formula & symmetry & system & experiment & functional & remark & energy of formation [eV/atom] \\
\hline
D019 Ti3Sn & - & - & - & PET-OMat-S (machine-learned potential) & - & -0.3 \\
ZnWF6 & R-3 & - & - & PW91 & - & -2.3 \\
ZrSiN2O & Cc & - & - & DFT (PBE) & doubtful: it includes the strain energy of another functional's geometry & -1.8 \\
ordered AgCd0.5Hg0.5AsS3 & P1 & - & - & rVV10 & doubtful: it includes the strain energy of another functional's geometry & -0.3 \\
6H-silicon carbide & - & initial space group P63mc, form 2 & formation enthalpy -65.2 kJ/mol, or -0.338 eV/atom (6H, 298 K) & PW91 & doubtful: it includes the strain energy of another functional's geometry & -0.3 \\
Ti2CSe2 & I4/mmm & - & - & DFT (r2SCAN) & doubtful: it includes the strain energy of another functional's geometry & -0.8 \\
HfC (hafnium monocarbide) & P-6m2 & - & HfC (Fm-3m): formation enthalpy -208 kJ/mol (298 K) & DFT (PBEsol) & - & -0.2 \\
As2Se3 (arsenic selenide) & R-3m & - & As2Se3 (P21/c): formation enthalpy -85.9 kJ/mol (at 298 K, by fluorine combustion calorimetry) & PBE+D3(BJ) & - & -0.1 \\
Pd5NiGe3 & Amm2 & - & - & r2SCAN+rVV10 & doubtful: it includes the strain energy of another functional's geometry & -0.5 \\
HfPtSe4 & C2/m & - & - & PET-MAD-S 1.6 (machine-learned potential) & doubtful: it includes the strain energy of another functional's geometry & -0.9 \\
InSbSe2Te & R3m & - & - & r2SCAN+D3(BJ) & doubtful: it includes the strain energy of another functional's geometry & -0.4 \\
Zr3N2O3 & Cmc2_1 & - & - & WC & - & -2.9 \\
GeSc2Se2Te2 & I-4m2 & - & - & DFT (LDA) & - & -1.0 \\
VNbC2 & R-3m & - & - & DFT (r2SCAN) & doubtful: it includes the strain energy of another functional's geometry & -0.6 \\
Pb2BiNbO6 & P4/mmm & - & - & DFT (PBE) & - & -1.4 \\
ordered PtS1.75Te0.25 & R3m & - & - & DFT (PBEsol) & - & -0.4 \\
IrPt3Ge2Si2 & Pm & - & - & DFT (PBE) & - & -0.6 \\
Na2LaBiSb & P4/nmm & - & - & PET-OMat-S (machine-learned potential) & - & -0.4 \\
ordered Mg0.75Zn0.25Se & P3m1 & - & - & DFT (PBEsol) & doubtful: it includes the strain energy of another functional's geometry & -1.1 \\
Ca2TiNbO6 & P4/mmm & - & - & DFT (PBEsol) & - & -3.0 \\
CoAsO3 & R3c & - & - & MS2 & doubtful: it includes the strain energy of another functional's geometry & -1.2 \\
Mo3Co & P4/mmm & - & - & DFT (PBE) & - & 0.2 \\
SbGaSe2Te & R3m & - & - & r2SCAN+D3(BJ)-ATM & doubtful: it includes the strain energy of another functional's geometry & -0.3 \\
AgCu3O2 & R-3m & - & - & MACE-MPA-0+D3(BJ) (machine-learned potential) & - & -0.4 \\